First-principles data

Crystal  Symmetry  System  Method  Remark  Result  lab value
zirconium ruthenium nitride (ZrRuN2)  R-3m  -2% equibiaxial strain in (0001)  PET-OMAD-S+D3(BJ) (machine-learned potential)  without LO-TO splitting  top zone-centre optical mode 641 cm^-1  -
SnGe7  Pmm2  -  PBE+rVV10L  -  calculated E_gap 0.00 eV  SnGe7 (alloy, Fd-3m): band gap = 0.44 eV (film, 295 K, micro-photoluminescence peak of the direct band-edge emission)